Simulation summary

According to r2SCAN+D3(BJ), demicheleite-(Br) (bismuth sulfobromide) [Pnma] (+3.6% biaxial strain in the (010) plane) (remark: doubtful) has a harmonic average of the effective mass of holes over crystal directions of 1.568 m_e.
At the PET-OMat-S (machine-learned potential) level, monoclinic SnSc4AsTe2 [P2/m] (on the lattice of Sc4GeAsTe2) shows a compression modulus of 79 GPa.
According to r2SCAN+rVV10, Bi4SSeTe4 [R3m] (+2% uniaxial strain along [11-20], other dimensions held) has a computed smallest direct gap of 0.282 eV.
According to PET-OMAD-S (machine-learned potential), hexagonal SnPbCu2La2 [P-6m2] (+1.6% biaxial strain in the (0001) plane) (remark: doubtful: it relaxed to a cell whose proportions differ from the given one's by over 8%) has a strain energy per atom of 4.943 meV/atom and an average in-plane stress (σxx + σyy)/2 (tensile > 0) of 2.021 GPa.
When unstrained PbWO4 (I41/a) is measured, the volume is 14.99 Å³/atom (290 K, diffraction). According to SevenNet-l3i5 (machine-learned potential), scheelite-type lead tungstate (+0.5% uniaxial strain along [001]) has a volume of 16 Å3/atom.
In the lab, Pt (phase not stated) shows a band gap of 0 eV (a metal, no gap). At the WC level, rhombohedral platinum [R-3m] shows a computed band gap of 0.0 eV.
Experimentally, PbO (P4/nmm) has a volume of 19.68 Å³/atom (77 K, diffraction). According to DFT (PBEsol), cubic lead(II) oxide [Fm-3m] has a volume of 17 Å3/atom.
At the HSE06 hybrid DFT level, rhombohedral SrB2S4 [R-3] shows an electron effective mass of 1.30 m_e.
According to DFT (PBEsol), BaSrSbI [R3m] has a volume of 41 Å3/atom.
At the DFT (PBEsol) level, monoclinic ordered Cs0.5Rb0.5KPtTe2 [C2] (+1% biaxial strain in the (010) plane) shows a volume of 34 Å3/atom.
At the HSE06 hybrid DFT level, tetragonal Cd4PbSe5 [I4/mmm] shows a mean density of states in a window of roughly ±0.2 eV centred on EF of 0.049 states/eV per atom.
According to DFT (PBEsol), rhombohedral ordered Cd0.4Zn0.6Se0.6Te0.4 [R3m] (at 0.5 GPa) has a volume of 27 Å3/atom.
At the r2SCAN+D3(BJ)-ATM level, tetragonal GaAu3Te4 [I-42m] shows a volume of 30 Å3/atom.
According to r2SCAN meta-GGA, rhombohedral ordered Hg0.6Cd0.4S [R3m] has a computed smallest direct gap of 0.263 eV.
According to rVV10, monoclinic V2NiSe6 [C2/m] (remark: without LO-TO splitting) has a top zone-centre optical mode of 310 cm^-1.
According to DFT (PBEsol), monoclinic CuAg2Co3 [C2/m] (on the lattice of Co3Pt2Cu) has a mean density of states in a window of roughly ±0.2 eV centred on EF of 0.837 states/eV per atom, a near-EF spin polarization of -61.70 % and a largest local magnetic moment (spin contribution) of 1.617 μ_B.
At the BEEF-vdW level, monoclinic AlZn2AgSc4 [C2] (remark: doubtful: it includes the strain energy of another functional's geometry) shows an enthalpy of formation of -0.4 eV per atom.
At the r2SCAN meta-GGA level, orthorhombic Ag3FeF7 [Cmmm] (+5.4% shear strain between [100] and [001]) shows an average nearest-neighbor distance ⟨dNN⟩ of 2.069 Å, a minimum distance from Fe to its nearest neighbors of 1.919 Å and a d_max from Fe to its first coordination shell of 1.952 Å.
At the r2SCAN meta-GGA level, cubic methane [I-43m] (remark: doubtful) shows a harmonic average of the effective mass of holes over crystal directions of 2.121 m_e.
According to PET-OMAD-S (machine-learned potential), trigonal Nb2Ti2CN [P3m1] (remark: without LO-TO splitting) has a top zone-centre optical mode of 640 cm^-1.
According to HSE06+D3, α-carbon tetrafluoride [C2/c] has an electron effective mass of 0.67 m_e.
According to DFT (PBEsol), rhombohedral Li4BaSb2 [R-3m] has an enthalpy of formation of -0.8 eV per atom.
At the PET-OMat-S (machine-learned potential) level, monoclinic AlLiCu4 [C2/m] (-1% uniaxial strain along [001]) shows a volume of 12 Å3/atom.
At the rMS-RPBEl level, trigonal AgAcSO6 [P312] shows an enthalpy of formation of -1.1 eV per atom.
According to HSE12, monoclinic scandium dioxide [C2/m] (+1.2% biaxial strain in the (001) plane) has a volume of 11 Å3/atom.
At the PET-OMat-S+D3(BJ) (machine-learned potential) level, monoclinic indium selenide bromide [P21/m] shows a G_VRH of 10.19 GPa, an E_VRH of 26.91 GPa, an energy difference ΔE with respect to the P63mc phase of 5.02 meV/atom and a Poisson's ratio νH in the Hill approximation of 0.321.
At the TASK level, rhombohedral In2CF2 [R-3m] (remark: doubtful) shows a harmonic average of the effective mass of holes over crystal directions of 0.220 m_e.
At the r2SCAN meta-GGA level, cubic InZr3N [Pm-3m] (-3% uniaxial strain along [001], other dimensions held) (remark: doubtful) shows a strain energy per atom of 6.370 meV/atom.
According to DFT (PBEsol), FePtGa2 [P4/mmm] has a volume of 13 Å3/atom.
At the HSE06 hybrid DFT level, cubic HgPbCs2Cl6 [Fm-3m] (-3.6% uniaxial strain along [111]) (remark: doubtful) shows an electron effective mass of 0.28 m_e.
According to HSE06 hybrid DFT, WCo3 [P-6m2] (remark: doubtful: it relaxed to a cell whose proportions differ from the given one's by over 8%) has a magnetic moment per atom of 1.5 μB/atom.
At the r2SCAN meta-GGA level, Ca2ZnSb2 [C2/m] shows a volume of 27 Å3/atom.